Computed values

At the DFT-PBEsol level, a neutral Zn vacancy (VZn) in ZnCs4As2 (R-3m, No. 166) (28-atom simulation cell) shows a calculated widest gap near the Fermi level of 0.548 eV and a calculated gap between filled and empty levels of 0.199 eV.
At the GW (G0W0@r2SCAN) level, Ga3AlAs4 (P3m1) shows a calculated widest gap near the Fermi level of 1.607 eV and a calculated gap between filled and empty levels of 1.607 eV. Measurements on Ga0.75Al0.25As (alloy, F-43m) find a band gap of 1.81 eV (film, 300 K, direct, reflectivity).
According to HSE06+D3(BJ), N replacing O (N_O) (site 1 of 3) in V3O7 (trivanadium heptoxide) (Pmmn, No. 59) (substitution level 1/28) (remark: doubtful) has a calculated widest gap near the Fermi level of 1.816 eV.
At the r2SCAN0 level, SnGe (P-6m2) (remark: doubtful) shows a calculated widest gap near the Fermi level of 0.631 eV and a calculated gap between filled and empty levels of 0.631 eV.
According to DD-RSH-CAM, MoWSeTe3 (P3m1, No. 156) has a calculated widest gap near the Fermi level of 0.703 eV and a calculated gap between filled and empty levels of 0.703 eV.
According to DFT-r2SCAN, a neutral F interstitial in PbCd2Se3 (C2/c) (36-atom cell) has a calculated widest gap near the Fermi level of 0.511 eV and a calculated gap between filled and empty levels of 0.000 eV.
According to r2SCAN0, reidite (zirconium orthosilicate) (I41/a, No. 88) has a calculated widest gap near the Fermi level of 7.205 eV and a calculated gap between filled and empty levels of 7.205 eV. In experiments on ZrSiO4 (amorphous), the band gap is 6.0 eV.
According to r2SCAN+D3(BJ)-ATM, NbAlSrO5 (C2/c, No. 15) has a calculated widest gap near the Fermi level of 3.713 eV and a calculated gap between filled and empty levels of 3.713 eV.
At the DFT-HSE06 level, Ge replacing In (GeIn) (next to 1 P and 3 Sb) in Al3In2P3Sb2 (R3m, No. 160) (substitution level 1/8) shows a calculated widest gap near the Fermi level of 0.411 eV and a calculated gap between filled and empty levels of 0.000 eV.
At the r2SCAN+D3(BJ) level, N replacing O (NO) (site 2 of 3) in GeS2O8 (C2/m, No. 12) (substitution level 1/24) shows a calculated widest gap near the Fermi level of 1.623 eV and a calculated gap between filled and empty levels of 1.623 eV.
At the DSH level, Se replacing Sn (SeSn) (6-fold site) in Sn3O4 (tritin tetroxide) (P21/c, No. 14) (substitution level 1/12) shows a calculated widest gap near the Fermi level of 2.296 eV and a calculated gap between filled and empty levels of 2.296 eV. Experiment gives Sn3O4 (P21/c) a band gap of 2.61 eV (nanostructure, diffuse reflectance).
According to DFT-HSE06, Lu substituting for Bi in GeBi2Te4 (R-3m) (1 in 8) has a calculated widest gap near the Fermi level of 1.166 eV and a calculated gap between filled and empty levels of 1.166 eV. In the lab, undoped GeBi2Te4 (R-3m) shows a band gap of 0.23 eV.
According to DFT-r2SCAN, P replacing S (PS) (site 1 of 2) in SnPbSSe (Cm, No. 8) (substitution level 1/9) has a calculated widest gap near the Fermi level of 0.217 eV and a calculated gap between filled and empty levels of 0.000 eV.
At the optB86b-vdW level, AlInPAs (I212121, No. 24) shows a calculated widest gap near the Fermi level of 1.215 eV and a calculated gap between filled and empty levels of 1.215 eV.
According to DFT-HSE06, Na substituting for Li in ferroelectric LiTaO3 (R3c) (1 in 8) has a calculated widest gap near the Fermi level of 5.243 eV and a calculated gap between filled and empty levels of 5.243 eV. Measurements on undoped LiTaO3 (R3c) find a band gap of 4.8 eV (powder, UV-vis diffuse reflectance).
According to BEEF-vdW, In replacing Si (InSi) in Cs2SiF6 (cesium fluorosilicate) (Fm-3m, No. 225) (substitution level 1/4) has a calculated widest gap near the Fermi level of 6.560 eV and a calculated gap between filled and empty levels of 0.000 eV.